First-principles data

| Compound | Symmetry | Case | Functional | Remark | Result | experimental value |
|---|---|---|---|---|---|---|
| RhW5 | P4/mmm | - | rMS-RPBEl | - | D(E) averaged from about 0.2 eV below to about 0.2 eV above E_F 1.036 states/eV per atom | - |
| CrIr6Zr | P4/mmm | - | r²SCAN | - | total magnetic moment per atom 0.16 μB/atom | - |
| ZnY2SiN4 | I-42m | - | PBEsol | - | hole conductivity effective mass (directional harmonic mean) 1.346 m_0 | - |
| O7Si2Ti2 | C2/m | - | PBEsol | - | ρ 3.612 g/cc; unit-cell parameter a 6.321 Å; b-axis lattice constant 8.111 Å; cell length c 4.831 Å; angle β between the conventional lattice vectors a and c 101.6 deg; avg. NN distance at the Ti site (6 neighbors) 2.061 Å | - |
| MgCu2O3 | Pmmn | -1% uniaxial strain along [100] | PBEsol | - | cell volume per atom 9.9 A^3/atom | unstrained MgCu2O3 (Pmmn): volume = 9.94 Å³/atom (diffraction) |
| Cr2U | Fd-3m | - | r²SCAN | - | lowest optical phonon frequency at Γ (imaginary shown as negative) 70.42 cm-1 | - |
| CaO3Zn2 | Immm | - | PBEsol | - | aggregate shear-wave velocity V_S 3.146 km/s; elastic-constant Debye temperature T_D 466.5 K | - |
| C10H8N2S2 | P21/c | at 4 GPa | rVV10 | doubtful | electron effective mass 1.00 m_0 | - |